Simulation summary

When CoGeSTe [Cm] (at the lattice parameters of SnGeSTe) is calculated with BLYP, the total magnetic moment per atom is 0.20 μB/atom. When Pd2Ni [I4/mmm] is calculated with r²SCAN, the total magnetic moment per atom is 0.55 μB/atom. We ran HSE06 on MnCo2Ga3 [P4/mmm] (ε_biax = -3.6% in the (110) plane, all other strains zero) and found that its total magnetic moment per atom is 0.57 μB/atom. When BaNiBiO6 [P312] is calculated with WC, the total magnetic moment per atom is 0.11 μB/atom. When Ca2ScRuO6 [Fm-3m] is calculated with r2SCAN+SOC (remark: not the ground state), the total magnetic moment per atom is 0.30 μB/atom. We ran optB88-vdW on Mn2CoSn [F-43m] ([111] axis strained by +2.4%, remaining dimensions unchanged) and found that its total magnetic moment per atom is 1.91 μB/atom. Experimentally, unstrained Mn2CoSn (F-43m) has a saturation moment per atom of 0.745 μB (polycrystal, 5 K, SQUID). When ErFe2Si2 [I4/mmm] ((001) in-plane biaxial strain of +2%) is calculated with WC, the total magnetic moment per atom is 0.59 μB/atom. When Sr2FeO2F2 [I4/mmm] (-2.4% uniaxial strain along [110]) is calculated with TM, the total magnetic moment per atom is 0.49 μB/atom. When Heusler FeCo2Ga (+0.75% [111] uniaxial strain) is calculated with GGA-PBEsol, the total magnetic moment per atom is 1.25 μB/atom. In the lab, unstrained FeCo2Ga (Fm-3m) shows a saturation moment per atom of 1.29 μB. When NdTeF [Cmme] is calculated with PBEsol+U, the total magnetic moment per atom is 0.00 μB/atom. We ran GGA-PBEsol on SrMn2Sb2 [P-3m1] (+2% biaxial strain in the (0001) plane, other dimensions held) (remark: not the ground state) and found that its total magnetic moment per atom is 1.46 μB/atom. We ran rVV10 on CeHI2 [P63/mmc] and found that its total magnetic moment per atom is 0.25 μB/atom. We ran LDA on VSeBr [P21/m] (at 4 gigapascals) (remark: doubtful: it relaxed to a cell whose proportions differ from the given one's by over 8%) and found that its total magnetic moment per atom is 0.00 μB/atom. When L10 FePt [P4/mmm] is calculated with r2SCAN+rVV10, the total magnetic moment per atom is 1.77 μB/atom. When it is measured, the net moment is 1.7 μB/atom. When GdSF [P4/nmm] is calculated with GGA-PBEsol, the total magnetic moment per atom is 2.33 μB/atom. We ran SCAN on L10 MnPd [P4/mmm] (-0.75% [110] uniaxial strain) and found that its total magnetic moment per atom is 0.00 μB/atom.